Simulation summary

Task: estimate the HSE06 result for ordered Mo0.25W0.75S2 (space group R3m, rhombohedral) (-2.25% biaxial strain in (0001), no Poisson relaxation).
Answer: calculated min. direct gap 2.026 eV
As measured, Mo0.25W0.75S2 (alloy, P63/mmc) has a band gap of 2.27 eV (1 layer, 300 K, scanning tunnelling spectroscopy).

Q: What does GW (G0W0 from PBE) give for γ-CuBr (space group F-43m, cubic)?
A: The calculated min. direct gap is 1.083 eV.
Experiment gives it a band gap of 2.91 eV (γ, 298 K, direct).

Q: What does PBE give for AlSb (space group F-43m, cubic)?
A: The calculated min. direct gap is 1.277 eV.
Experimentally, it has a smallest direct gap of 2.3 eV (300 K).

Task: estimate the GW (G0W0 from PBE) result for MoWS2Te2 (space group P3m1, trigonal) ([1-100]–[11-20] shear strain: +6.75%).
Answer: calculated min. direct gap 1.701 eV

Task: estimate the PBE result for TiZrPb2O6 (space group P4/mmm, tetragonal) (at a pressure of 3 GPa).
Answer: calculated min. direct gap 1.678 eV

Task: estimate the rSCAN result for In2O3 (space group R-3c, rhombohedral) (at a pressure of 15 GPa).
Answer: calculated min. direct gap 2.255 eV
In experiments on In2O3 (cubic, Ia-3) at ambient pressure, the band gap is 2.8 eV (direct).

Q: What does GLLB-SC give for GaAlIn2O6 (space group R3, rhombohedral) ((0001) biaxial strain, ε = +2%)?
A: The calculated min. direct gap is 4.032 eV.

Q: What does HSE06@PBE give for CsHgF3 (space group Pm-3m) (on the lattice of CsPbF3)?
A: The calculated min. direct gap is 4.194 eV.

Q: What does PBE give for SnCe2SiO8 (space group I-4m2, tetragonal) (+2% biaxial strain in (110), no Poisson relaxation)?
A: The calculated min. direct gap is 1.213 eV.

Q: What does PBE give for HgCd2S2Se (space group P3m1, trigonal) (at a pressure of 2 GPa)?
A: The calculated min. direct gap is 0.209 eV.

Q: What does GFN1-xTB (tight binding) give for TiO2 (space group Pnma) (+0.75% shear strain between [100] and [001]) (remark: doubtful: it relaxed to a cell whose proportions differ from the given one's by over 8%)?
A: The calculated min. direct gap is 2.128 eV.
In experiments on unstrained TiO2 (anatase, I41/amd), the smallest direct gap is 3.5 eV.

Q: What does PBE give for ordered Al0.75Ga0.25N (space group Pm-3m, cubic) ((001) biaxial strain, ε = +1.5%)?
A: The calculated min. direct gap is 1.661 eV.
In experiments on Al0.75Ga0.25N (alloy, wurtzite, P63mc), the band gap is 5.25 eV (film, 300 K, deep-UV photoluminescence).

Q: What does HSE06@PBE give for ordered Cd0.25Zn0.75O (space group Cm, monoclinic)?
A: The calculated min. direct gap is 1.875 eV.
Measurements on Cd0.25Zn0.75O (alloy, P63mc) find a band gap of 2.46 eV (film, near-band-edge luminescence).

Q: What does B3LYP give for anatase-type ZrO2 ((001) biaxial strain, ε = -1%)?
A: The calculated min. direct gap is 6.231 eV.
Experimentally, unstrained ZrO2 (monoclinic, P21/c) has a smallest direct gap of 5.3 eV (electron energy loss spectroscopy).

Q: What does PBEsol give for wurtzite MgTe (+3% uniaxial deformation along [1-100])?
A: The calculated min. direct gap is 2.277 eV.
Experiment gives unstrained MgTe (β, wurtzite, P63mc) a band gap of 3.49 eV (direct).

Task: estimate the HSE06 result for In2GaAlAs4 (space group Pmm2) (-0.8% biaxial strain in the (100) plane).
Answer: calculated min. direct gap 1.156 eV

Q: What does PBE give for pyrite-type HAlO2?
A: The calculated min. direct gap is 5.600 eV.

Q: What does LDA give for Sn2PbBaS4 (space group C2/m, monoclinic)?
A: The calculated min. direct gap is 0.852 eV.

Task: estimate the PBE0 result for TaBiCa2O6 (space group P2_1/c, monoclinic).
Answer: calculated min. direct gap 1.710 eV

Task: estimate the LDA result for ordered GaSe0.5S0.5 (space group R3m, rhombohedral).
Answer: calculated min. direct gap 0.913 eV

Q: What does HSE06@PBE give for Sn3S2Se4 (space group R3)?
A: The calculated min. direct gap is 1.528 eV.

Q: What does HSE06@PBE give for ordered Sn0.5Si0.5O2 (space group Cmmm, orthorhombic) (+1.6% biaxial strain in (100), no Poisson relaxation)?
A: The calculated min. direct gap is 3.268 eV.

Q: What does GW (G0W0 from PBE) give for Ga2S2Se (space group Imm2) (+2.4% biaxial strain in the (100) plane)?
A: The calculated min. direct gap is 1.676 eV.

Q: What does RPBE give for Ag2KCs3Sb2 (space group Pm, monoclinic)?
A: The calculated min. direct gap is 1.199 eV.

Q: What does r2SCAN give for TiZrBa2O6 (space group P4/mmm, tetragonal) ((110) biaxial strain, ε = +1%)?
A: The calculated min. direct gap is 2.704 eV.

Q: What does HSE06@PBE give for GeSi2N4 (space group P21/m) (+1.6% uniaxial strain along [010], other dimensions held)?
A: The calculated min. direct gap is 5.238 eV.

Q: What does r2SCAN give for 10H-ZnS ((0001) biaxial strain, ε = +0.8%)?
A: The calculated min. direct gap is 2.651 eV.
In the lab, unstrained ZnS (β, F-43m) shows a band gap of 3.6 eV (0 K).

Task: estimate the GW (G0W0 from PBE) result for rock salt PbSe (space group Fm-3m, cubic).
Answer: calculated min. direct gap 0.606 eV
As measured, it has a smallest direct gap of 0.29 eV (rocksalt, 300 K).

Q: What does GLLB-SC give for ordered Ga0.75Al0.25N (space group Cm, monoclinic) ((001) biaxial strain, ε = -1%)?
A: The calculated min. direct gap is 3.710 eV.
Measurements on Ga0.75Al0.25N (alloy, P63mc) find a band gap of 3.95 eV (film, 106 nm, 300 K, spectroscopic ellipsometry).

Q: What does HSE06 give for In2PAs (space group P-4m2)?
A: The calculated min. direct gap is 0.703 eV.

Task: estimate the HSE06@PBE result for ordered Mg0.5Zn0.5Se (space group P3m1, trigonal) ((0001) biaxial strain, ε = +1.6%).
Answer: calculated min. direct gap 2.487 eV

Task: estimate the HSE06 result for Ti3Sr2BaO9 (space group P-3m1, trigonal).
Answer: calculated min. direct gap 3.478 eV